DFT results

Crystal  Symmetry  Case  Theory  Remark  Mean atomic volume [Å^3/atom]  experiment
HfN  F-43m  -  PBEsol  -  14  HfN (Fm-3m): volume = 11.53 Å³/atom (diffraction)
Y5Ge3  P6_3/mcm  at 1.5 GPa  r2SCAN  -  25  -
Ba2SrO3  C2/m  atomic ordering with C2 symmetry  HSE06  -  20  -
C4H8I4Sn  P-42_1c  at 1.5 GPa  rVV10  -  17  C4H8I4Sn (P-421c) at ambient pressure: volume = 19.25 Å³/atom (298 K, diffraction)
CdSr2RhO5  Immm  -  PBEsol  -  14  -
Sc2Zr6SO  Fm-3m  -  r2SCAN  -  21  -
ordered Ga0.5Al0.5S  P-6m2  -  vdW-DF-C09  -  21  -
Cs2RbInF6  Fm-3m  -  BLYP  -  22  -
C15 CaIr2  Fd-3m  -  r2SCAN  -  18  -
CTe2  Pa-3  -  r2SCAN+D3(BJ)  doubtful: two programs disagree under rev-vdW-DF2  36  -
La2NiCu  Fm-3m  -  r2SCAN  -  23  -
Mg2GeO4  Fd-3m  -  r2SCAN  -  10  volume = 10.01 Å³/atom (diffraction)
orthorhombic Sb2Se3  -  -  r2SCAN+rVV10  -  28  volume = 26.92 Å³/atom (diffraction)
InGaAlN3  Pmm2  Pmm2 ordered phase, 20% dissimilar pairs  MACE-MPA-0 (machine-learned potential)  -  13  -
Se  C2/c  -0.5% (001) biaxial strain  r2SCAN+D3(BJ)  -  29  unstrained Se (P21/c): volume = 30.28 Å³/atom (diffraction)
TiPt3Al5  Imm2  +2% [100] uniaxial strain  r2SCAN  -  18  -